SbF4 (P21/c): calculated and measured properties

### Volume
| source | value | notes |
|---|---|---|
| r2SCAN+rVV10 | 15.09 Å³/atom | calculated |
| experiment | 15.59 Å³/atom | diffraction |